Computed values

According to PBEsol, CoAl (cobalt monoaluminide) (P3m1, trigonal) has an average volume per atom of 12.5 Å^3/atom.

At the HSEsol level, wurtzite AlAs (P63mc) shows a computed band gap Eg of 2.35 eV. In experiments on AlAs (cubic, F-43m), the band gap is 2.16 eV (indirect).

At the PBE level, rutile stannic oxide ((001)-plane biaxial strain: +3%) shows an average volume per atom of 13.1 Å^3/atom. When unstrained SnO2 (P42/mnm) is measured, the volume is 11.91 Å³/atom (diffraction).

At the PET-MAD-S 1.6 (machine-learned potential) level, lanarkite-type lead oxymolybdate (+1% [100] uniaxial strain) shows an E_strained − E_unstrained of 0.281 meV atom⁻¹ and a σ (uniaxial, tension positive) of 0.513 GPa.

According to MACE-MPA-0 (machine-learned potential), Zr2HfPb3O9 (Cmmm, orthorhombic) has an average volume per atom of 14.8 Å^3/atom.

According to PBEsol, WTi (Cmmm, orthorhombic) (+3% uniaxial deformation along [010], cell otherwise fixed) (remark: without LO-TO splitting) has a highest Γ-point phonon frequency of 224 cm^-1.

At the PBE level, Ga7Te10 (R32, rhombohedral) shows a computed band gap Eg of 0.88 eV.

According to SCAN, Sr2KAsI2 (P-6m2, hexagonal) has a computed smallest direct gap of 1.337 eV.